Simulation summary

Within r2SCAN+SOC, CdK$_{2}$ (space group P6/mmm) is found to have a computed band gap of 0.00 eV.
Pd$_{8}$NbTi (space group P4/m) was studied in HSE06 hybrid DFT, where its computed band gap equals 0.00 eV.
Within r2SCAN-L, SnPb$_{6}$SSe$_{6}$ (space group R3m) is found to have a computed band gap of 0.37 eV.
SnGaY (space group P6/mmm) (fixed PuGaSn cell) was studied in PBEsol+SOC, where its computed band gap equals 0.00 eV.
Zr$_{4}$Si$_{4}$Te$_{2}$SeS (space group I4mm) was studied in r2SCAN meta-GGA, where its computed band gap equals 0.00 eV.
Pt$_{2}$HfY (space group P4/mmm) was studied in WC, where its computed band gap equals 0.00 eV.
Within HSE06 hybrid DFT, LiH$_{3}$N$_{3}$C$_{3}$S$_{3}$Cl (space group R3m) is found to have a computed band gap of 2.80 eV.
Within N12, Zn$_{4}$Sb$_{2}$S (space group I4/mmm) is found to have a computed band gap of 0.00 eV.
rutile MgF2 (space group P42/mnm) (+3% biaxial strain in the (110) plane) was studied in HSE06 hybrid DFT, where its computed band gap equals 9.09 eV. Measurements on unstrained MgF2 (P42/mnm) find a band gap of 12.4 eV (reflectance).
TlLaS$_{2}$ (space group R$\bar{3}$m) was studied in HSE06@PBE, where its computed band gap equals 2.75 eV.
Within DSH, ReRa$_{2}$NaO$_{6}$ (space group Fm$\bar{3}$m) is found to have a computed band gap of 4.22 eV.
Within HSE03, Hg2Be3S4Se (space group I-4m2) is found to have a computed band gap of 2.19 eV.
CrO (space group P4$_{2}$/mmc) (biaxially strained by -1.6% in the (001) plane) was studied in SCAN0, where its computed band gap equals 4.39 eV.
Within r2SCAN+rVV10, Pt$_{2}$TiSSe$_{5}$ (space group P3m1) is found to have a computed band gap of 0.00 eV.
MoGe$_{2}$ (space group P6$_{2}$22) was studied in LDA (VWN), where its computed band gap equals 0.00 eV. In the lab, MoGe2 (phase not stated) shows a band gap of 0 eV (metallic, no gap).
AlB2 (space group P6/mmm) was studied in GW (G0W0 from PBEsol), where its computed band gap equals 0.00 eV.
Within N12, C$_{4}$H$_{3}$N$_{3}$ (space group Pc) (+1.5% [001] uniaxial strain) is found to have a computed band gap of 4.28 eV.
Within mBJ, Sr4Ga6O12S (space group I-43m) is found to have a computed band gap of 5.05 eV.
Within r2SCANh, Ga5AsSb4 (space group I-4) (+1.5% biaxial strain in the (110) plane) is found to have a computed band gap of 0.59 eV. As measured, unstrained GaAs0.2Sb0.8 (alloy, F-43m) has a band gap of 0.68 eV (polycrystal, 300 K, optical).
Within HSEsol, GaSCl (space group Amm2) is found to have a computed band gap of 3.76 eV.
Within GGA-PBEsol, TiErSi (space group P4/nmm) is found to have a computed band gap of 0.00 eV.
La$_{3}$YO$_{6}$ (space group R$\bar{3}$) was studied in GGA-PBEsol, where its computed band gap equals 3.75 eV.
ZnHg$_{3}$S$_{2}$Se$_{2}$ (space group P3m1) (-0.5% [1$\bar{1}$00] uniaxial strain) was studied in DFT-LDA, where its computed band gap equals 0.00 eV.
Within HSE06@PBE, LuF3 (space group Pm-3m) (+2.4% uniaxial strain along [001]) is found to have a computed band gap of 9.12 eV.
SrGeTe2 (space group P4/mmm) (on the lattice of CaGeTe2) was studied in DFT-LDA, where its computed band gap equals 0.77 eV.
Bi$_{2}$ZrTi$_{3}$P$_{2}$ (space group P$\bar{6}$m2) (P3m1 ordering, 23% unlike pairs) was studied in HSE06 hybrid DFT, where its computed band gap equals 0.00 eV.
Within GGA-PBEsol, AlAg$_{6}$Zr (space group P4/mmm) is found to have a computed band gap of 0.00 eV.
Se (space group C2221) (-1% uniaxial strain along [010]) was studied in DFT-LDA (remark: doubtful: it relaxed to a cell whose proportions differ from the given one's by over 8%), where its computed band gap equals 0.33 eV. Measurements on unstrained Se (P3121) find a band gap of 1.8 eV (0 K).
Within Hartree-Fock, Al$_{4}$SrBaO$_{8}$ (space group P1) is found to have a computed band gap of 14.04 eV.
Within HSE06 hybrid DFT, Hf3Zr2TiCu6 (space group Cmm2) (on the lattice of Hf3Zr2TiAg6) is found to have a computed band gap of 0.00 eV.
In$_{4}$SiS$_{4}$ (space group Cc) was studied in HSE06 hybrid DFT, where its computed band gap equals 0.88 eV.
C$_{11}$H$_{15}$AgCl$_{2}$N$_{2}$O$_{2}$ (space group P1) was studied in PBEsol0, where its computed band gap equals 2.30 eV.